{"formula": "Mn2CoGa", "sg": "F-43m", "case": "under biaxial strain of +0.8% in the (111) plane", "xc": "PBEsol", "remark": "doubtful", "net magnetic moment μ [Bohr magnetons per atom]": 0.50, "observed": "unstrained Mn2CoGa (F-43m): saturation moment per atom = 0.505 μB (polycrystal, SQUID magnetometry at 5 K in 5 T)"}
{"formula": "MnHfN2", "sg": "P3m1", "case": "at the lattice parameters of ZnHfN2", "xc": "LDA+SOC", "net magnetic moment μ [Bohr magnetons per atom]": 0.86}
{"formula": "Nd2PSb", "sg": "P4/mmm", "xc": "PBEsol", "remark": "not the ground state", "net magnetic moment μ [Bohr magnetons per atom]": 1.51}
{"formula": "GdScO2", "sg": "R-3m", "case": "P = 4 GPa", "xc": "r2SCAN", "net magnetic moment μ [Bohr magnetons per atom]": 1.75}
{"formula": "Mn4Fe2AlPb", "sg": "I4/mmm", "xc": "LDA", "remark": "doubtful: it relaxed to a cell whose proportions differ from the given one's by over 8%", "net magnetic moment μ [Bohr magnetons per atom]": 1.30}
{"formula": "CoMn", "sg": "Pm-3m", "xc": "r2SCAN", "net magnetic moment μ [Bohr magnetons per atom]": 2.03}
{"formula": "CoNi2Ga", "sg": "P4/mmm", "xc": "PBEsol+SOC", "net magnetic moment μ [Bohr magnetons per atom]": 0.48}
{"formula": "Ni2PbO4", "sg": "Fd-3m", "xc": "PBEsol+U", "net magnetic moment μ [Bohr magnetons per atom]": 0.57}
{"formula": "ScMnCo4", "sg": "F-43m", "case": "at the lattice parameters of YMnCo4", "xc": "LDA+U+SOC", "net magnetic moment μ [Bohr magnetons per atom]": 1.50}
{"formula": "Heusler VRu2Si", "xc": "r²SCAN+SOC", "remark": "not the ground state", "net magnetic moment μ [Bohr magnetons per atom]": 0.25}
{"formula": "RuPtNi2Ge2", "sg": "P4mm", "xc": "HSE12s", "net magnetic moment μ [Bohr magnetons per atom]": 0.33}
{"formula": "HgMnSe2", "sg": "R3m", "xc": "r²SCAN+rVV10", "remark": "not the ground state", "net magnetic moment μ [Bohr magnetons per atom]": 1.25}
{"formula": "MnCuGa", "sg": "P63/mmc", "xc": "WC", "net magnetic moment μ [Bohr magnetons per atom]": 0.94}
{"formula": "Mn2CoSn", "sg": "F-43m", "case": "under biaxial strain of -2% in the (111) plane", "xc": "WC", "remark": "doubtful: the run may have ended in a false, metastable or unconverged electronic or spin state", "net magnetic moment μ [Bohr magnetons per atom]": 1.84, "observed": "unstrained Mn2CoSn (F-43m): saturation moment per atom = 0.745 μB (polycrystal, 5 K, SQUID)"}
{"formula": "BaZrCo2", "sg": "P4/mmm", "xc": "HSE06", "net magnetic moment μ [Bohr magnetons per atom]": 0.53}
{"formula": "manganese monosulfide", "sg": "I-4m2", "xc": "vdW-DF-cx+U", "net magnetic moment μ [Bohr magnetons per atom]": 0.00}